First-principles data

With r2SCAN, we obtain for MgCd2O3 (space group Cm) a volume of 14.8 Å³ per atom.
Experiment gives Ir1 La1 Si3 (I4mm) a volume of 18.04 Å³/atom (diffraction). Calculations on Ir1 La1 Si3 (space group I4mm) with SevenNet-0 (machine-learned potential) yield a volume of 18.4 Å³ per atom.
With PET-MAD-S 1.6 (machine-learned potential), we obtain for Cd1 F8 Sr3 (space group Pm3̄m) a volume of 15.4 Å³ per atom.
Calculations on O1 S3 Zn4 (space group P4̄3m) with MACE-MPA-0 (machine-learned potential) yield a volume of 17.9 Å³ per atom.
Calculations on Al2 As2 In1 Sb1 (space group Imm2) with r2SCAN yield a volume of 26.7 Å³ per atom.
Calculations on Al4 Co3 Ru1 (space group Im3̄m) with r2SCAN yield a volume of 11.8 Å³ per atom.
Calculations on Ge2 Lu1 O7 Y1 (space group C2) with r2SCAN yield a volume of 13.9 Å³ per atom.
Measurements on SiO2 (C2221) find a volume of 15.08 Å³/atom (diffraction). With non-SCC DFTB (tight binding), we obtain for orthorhombic tridymite (silicon(IV) oxide) (space group C222₁) a volume of 13.9 Å³ per atom.